DFT results

[r²SCAN+SOC] La2SnO2 (I4/mmm): volume = 23.9 Å³/atom
[r²SCAN+rVV10] CoNi3Cu2 (P-3m1): volume = 10.8 Å³/atom
[SG4] TiNi6Bi (P4/mmm): volume = 12.4 Å³/atom
[WC] HfSi3C2Ge2 (P-4m2): volume = 15.1 Å³/atom
[r²SCAN] Na2BaSrB2O6 (C2/m), C2/m ordering, 60% unlike pairs: volume = 12.8 Å³/atom
[HSE] AgNaIn2Se4 (I-42m): volume = 29.3 Å³/atom
[GGA-PBEsol] Ni2Co7 (Immm): volume = 10.4 Å³/atom
[r²SCAN] coesite (SiO2) (C2/c), -2.4% uniaxial strain along [001]: volume = 11.3 Å³/atom [expt.: unstrained SiO2 (C2/c): volume = 11.38 Å³/atom (diffraction)]
[r²SCAN+D3(BJ)] CIN (R3m), P = 4 GPa: volume = 20.3 Å³/atom
[GGA-PBEsol] PtGe7SeTe7 (Cm): volume = 24.4 Å³/atom
[rev-vdW-DF2] Zn2CrS4 (Aem2): volume = 20.9 Å³/atom
[r²SCAN] PuAl3 (Pm-3m): volume = 19.0 Å³/atom
[GGA-PBEsol] Mg3NiO4 (Cmmm): volume = 9.2 Å³/atom
[GFN1-xTB (tight binding)] Ge (P4_32_12), (001) biaxial strain, ε = -0.5%: volume = 22.2 Å³/atom [expt.: unstrained Ge (P43212): volume = 20.45 Å³/atom (diffraction)]
[rev-vdW-DF2] AlTaSe4 (P2/m): volume = 23.3 Å³/atom
[GGA-PBEsol] CaCu2O3 (Pmmn), (001) biaxial strain, ε = -0.5%: volume = 12.1 Å³/atom
[EAM (force field)] Co2Pt2PdNi (P4mm): volume = 12.9 Å³/atom
[GGA-PBEsol] CsRbK2Ca4Sb4 (I4mm): volume = 39.3 Å³/atom
[r²SCAN] Sc2GaF9 (P-3m1), -1.2% strain applied along the [0001] axis: volume = 15.4 Å³/atom
[r²SCAN] Pb4Zn2Se5Te (P3m1): volume = 33.4 Å³/atom
[PET-MAD-S 1.6 (machine-learned potential)] Al2SeS (P2/m): volume = 24.6 Å³/atom
[HISS+SOC] Ni3CoInBi (P-6m2): volume = 13.8 Å³/atom
[r²SCAN] NbMo (C2/m): volume = 16.7 Å³/atom
[rev-vdW-DF2] PbH4 (C2/c): volume = 15.8 Å³/atom